{"compound": "K₂PdH₆", "space_group": "Fm3̄m", "method": "LDA", "polycrystalline shear modulus in the Voigt-Reuss-Hill approximation [GPa]": 10.00, "isotropic Young's modulus in the Voigt–Reuss–Hill (VRH) scheme [GPa]": 25.80, "C11 [GPa]": 32.92, "C12 [GPa]": 14.36, "C44 [GPa]": 10.51}
{"compound": "YNiIn", "space_group": "P-62m", "system": "+3% biaxial strain in the (10-10) plane", "method": "r2SCAN", "average volume per atom [Å3/atom]": 20.6}
{"compound": "CsTaCl₆", "space_group": "F4̄3m", "method": "HSE06", "calculated bandgap energy [eV]": 4.15}
{"compound": "TiAu₆Pb", "space_group": "C2/m", "method": "PBEsol", "formation energy [eV/atom]": -0.16}
{"compound": "cubic Nb₃Sn", "system": "+3% equibiaxial strain in (001)", "method": "PBEsol", "average DOS within approximately ±0.2 eV of the Fermi level [states/eV per atom]": 1.215, "average in-plane normal stress (+ tensile, − compressive) [GPa]": 7.910}
{"compound": "NaSbS₂", "space_group": "P4/mmm", "method": "SevenNet-0 (machine-learned potential)", "formation energy [eV/atom]": -0.57}
{"compound": "TlPtBiO₆", "space_group": "P312", "system": "+1.6% equibiaxial strain in (101̄0)", "method": "PBEsol", "average volume per atom [Å3/atom]": 13.5}
{"compound": "CH4N2O", "space_group": "Pnma", "method": "r2SCAN+D3(BJ)", "average volume per atom [Å3/atom]": 7.9}
{"compound": "Ti₂Cu₃", "space_group": "P4/nmm", "system": "+3.6% equibiaxial strain in (001)", "method": "HSE06", "average volume per atom [Å3/atom]": 14.3, "expt.": "unstrained Ti2Cu3 (P4/nmm): volume = 13.67 Å³/atom (diffraction)"}
{"compound": "Li₂SiO₃", "space_group": "Cmc2₁", "system": "uniaxial [010] strain of +3.6%, laterally clamped", "method": "PBEsol", "remark": "without LO-TO splitting", "highest-frequency Γ mode without LO–TO splitting [cm-1]": 995}
{"compound": "SrIn₆Zn₄", "space_group": "P6̄m2", "method": "MACE-MPA-0 (machine-learned potential)", "compression modulus [GPa]": 38}
{"compound": "3R-MoSe₂", "system": "[0001] axis strained uniaxially by -2%", "method": "HSE06+D3", "calculated bandgap energy [eV]": 1.35, "expt.": "MoSe2 (R3m): optical gap = 1.54 eV (nanostructure, 1 layer, photoluminescence)"}